We ran r²SCAN+rVV10 on tetragonal Rb3Tl2Cl5 (P4/mmm) and found that its atomic volume is 28.5 Å3/atom.
When monoclinic La2BeO4 (P2_1/c) is calculated with an optimally tuned hybrid with spin-orbit coupling, the computed E_gap is 6.16 eV.
We ran r²SCAN on orthorhombic Ac2PdPt (Amm2) and found that its ΔH_f is -1.04 eV/atom.
We ran r²SCAN on L12 Fe3Ni and found that its square root of the Fermi-surface average of v_F² is 4.89 10⁵ m/s and its ω_p²(majority spin) − ω_p²(minority spin) is 28.8 eV².
When trigonal Na9Ga25N25 (P3m1) (wavelength: 1064, thickness: 10) is calculated with PBEsol, from the optical spectrum, the intraband plasma frequency is 2.48 eV.
When InAlF4 (P4/mmm) is calculated with r²SCAN+rVV10, the atomic volume is 13.7 Å3/atom.
We ran r²SCAN on orthorhombic ordered Sn0.75Si0.25O2 (Cmmm) and found that its electron effective mass is 0.26 mₑ.
When tetragonal Ru2PdBe2 (I4/mmm) is calculated with isotropic Eliashberg theory in PBEsol, the isotropic Migdal–Eliashberg critical temperature is 1.2 K.
We ran r²SCAN on orthorhombic Nb2B3 (Cmcm) and found that its width of the energy window where the principal components of Re ε differ in sign is 0.00 eV, its chroma C* is 3, its L* colour parameter is 78, its CIE a* is 0.00, its color coordinate b* is 3 and its smallest principal plasma frequency ħω_p is 4.81 eV.
We ran r²SCAN+U on rhombohedral NiMnF6 (R-3) and found that its ΔH_f is -2.46 eV/atom.
We ran HSE06 on Na2O2 (P-62m) and found that its computed E_gap is 3.98 eV.
When orthorhombic Li3RhH4 (Cmcm) is calculated with r²SCAN, the ΔH_f is -0.47 eV/atom.
When orthorhombic Cs2PtHgCd (Immm) is calculated with PET-OMat, harmonic, on a structure that the potential relaxed and DFT didn't, the lowest Γ-point optical phonon frequency from a machine-learned potential (negative if imaginary) is 8 cm^-1, the ω_max(Γ) (MLIP, no LO-TO splitting) is 162 cm^-1, the lowest phonon frequency at cell-doubling wavevectors from a machine-learning potential (negative if imaginary) is -18 cm^-1, the frequency of the most unstable phonon mode with a machine-learned interatomic potential (negative, or 0 if all modes are stable) is -18 cm^-1 and the highest phonon frequency from a machine-learned interatomic potential is 162 cm^-1.
When SrBi2O4 (R-3m) is calculated with r²SCAN+rVV10 (remark: without LO-TO splitting), the highest phonon wavenumber at q = 0 (without LO–TO splitting) is 696 cm^-1.
We ran rev-vdW-DF2 on Hg2SnF6 (P-1) and found that its ΔH_f is -1.98 eV/atom.
We ran an independent-particle absorption spectrum (r²SCAN, shifted to HSE06's gap) on rhombohedral CsVNF3 (R3m) and found that its threshold energy hν for an absorption coefficient of 1 per micron is 5.44 eV, its high-frequency dielectric constant ε_∞ in the independent-particle approximation is 1.61, its Abbe no. is 36.3, its difference in optical absorption threshold between polarizations is 0.00 eV and its computed energy of the absorption threshold above the fundamental gap is 0.00 eV.
When monoclinic UTi2TeO10 (C2/c) is calculated with r²SCAN, the total magnetic moment per atom is 0.00 μB/atom.
We ran r²SCAN on orthorhombic Sr2BeO3 (Cmce) and found that its electron effective mass is 0.65 mₑ.
We ran r²SCAN+rVV10 on tetragonal Ca2PdH4 (I4/mmm) and found that its ΔH_f is -0.51 eV/atom.
When tetragonal SrAg2Si2 (I4/mmm) is calculated with linear response in r²SCAN, the EPC constant λ calculated with r2SCAN is 0.26.
We ran r²SCAN on cubic TiCH (F-43m) and found that its ΔH_f is 0.01 eV/atom.
We ran PBE on trigonal Sr3Al2Si4 (P-3m1) and found that its crystal density is 3.25 g/cm³, its energy above the lowest-energy combination of other phases is 15 meV/atom, its cohesive energy is 3.70 eV/atom and its density of states at the Fermi energy is 0.41 per eV per atom.
In experiments on KCaF3 (Pnma), the refractive index is 1.388 (at 589 nm). When potassium calcium fluoride fluoroperovskite (Pm-3m) is calculated with r²SCAN, of the electrons alone, at long wavelengths, the optical anisotropy Δn is 0.000 and the RI is 1.411.
In the lab, Li7Sn2 (Cmmm) shows a formation enthalpy of -366 kJ/mol (taking Li₁₃Sn₅'s enthalpy from a CALPHAD assessment, at 298 K, from hydrogen sorption equilibria). We ran r²SCAN on orthorhombic Li7Sn2 (Cmmm) and found that its ΔH_f is -0.41 eV/atom.
When YbGa (Pm-3m) is calculated with r²SCAN, the crystal density is 8.93 g/cm³, the energy above the lowest-energy combination of other phases is 10 meV/atom, the cohesive energy is 3.04 eV/atom and the density of states at the Fermi energy is 0.82 per eV per atom.
We ran r²SCAN on rhombohedral NaIrS2 (R3m) and found that its ΔH_f is -0.83 eV/atom.
When RhSeCl (P63mc) is calculated with r²SCAN+rVV10, the electron effective mass is 1.02 mₑ.
When monoclinic Tl2Hg3SeS3 (Cc) (non-spin-polarized) is calculated with r²SCAN+rVV10, the crystal density is 8.40 g/cm³ and the cohesive energy is 2.41 eV/atom.
When monoclinic Y4CdCl12 (C2/m) is calculated with r²SCAN+rVV10, the total magnetic moment per atom is 0.00 μB/atom.
We ran r²SCAN+rVV10 on Tl2MoO4 (Pna21) and found that its total magnetic moment per atom is 0.00 μB/atom.
When AsTe3 (R-3m) is calculated with optB86b-vdW, the computed E_gap is 0.05 eV.
We ran r²SCAN+rVV10 on CdInAlTe4 (I-4) and found that its hole effective mass in the heaviest direction is 0.67 mₑ, its separation ΔE between the top valence band and the next lower band at the hole band edge is 0.00 eV, its minimum interband spacing to the next-higher band over near-edge electron states is 0.37 eV, its minimum VB1–VB2 splitting over states near the VBM is 0.00 eV, its abs(E_c↑ − E_c↓) is 0.00 eV and its energy separation between the VBM and the opposite-spin valence band edge is 0.00 eV.